platinum (Pt) by OFR2 → net magnetization 0.00 μB per atom
spinel iron orthogermanate by MS2 → net magnetization 0.00 μB per atom
full-Heusler Pd₂HfIn by B3LYP → net magnetization 0.00 μB per atom
C15 GdPt₂ by PBE+D3 (remark: in its own antiferromagnetic order) → net magnetization 0.00 μB per atom; vs experiment: saturation moment per atom 2.26 μB
hexagonal Sc₃In by revPBE → net magnetization 0.38 μB per atom; vs experiment: net moment 0.0338 μB/atom (extrapolated to 0 K, by magnetisation measurements)
tetragonal copper iron selenide (CuFeSe₂) [P4̄2m, tetragonal] by optB86b-vdW (remark: in its own antiferromagnetic order) → net magnetization 0.00 μB per atom
IrO2 [P42/mnm] by vdW-DF3-opt2 → net magnetization 0.00 μB per atom
A15 vanadium-gallium by revPBE → net magnetization 0.25 μB per atom
HfMo2 [Fd-3m] by vdW-DF3-opt2 → net magnetization 0.00 μB per atom
hexagonal CeNi₂Al₃ [P6/mmm, hexagonal] by LAK (remark: in its own antiferromagnetic order) → net magnetization 0.00 μB per atom
rock-salt cobalt(II) oxide by vdW-DF-cx (remark: in its own antiferromagnetic order) → net magnetization 0.00 μB per atom
hexagonal Y₅Pb₃ [P6₃/mcm, hexagonal] by LDA → net magnetization 0.00 μB per atom
tetragonal CeRhIn₅ [P4/mmm, tetragonal] by MS2 (remark: in its own antiferromagnetic order) → net magnetization 0.00 μB per atom
hexagonal barium manganite (BaMnO₃) [P6₃mc, hexagonal] by r2SCAN0 (remark: in its own antiferromagnetic order) → net magnetization 0.00 μB per atom
Cr2AlC MAX phase [P63/mmc] by optB88-vdW (remark: in its own antiferromagnetic order) → net magnetization 0.00 μB per atom
hercynite (iron aluminate) by B3LYP (remark: in its own antiferromagnetic order) → net magnetization 0.00 μB per atom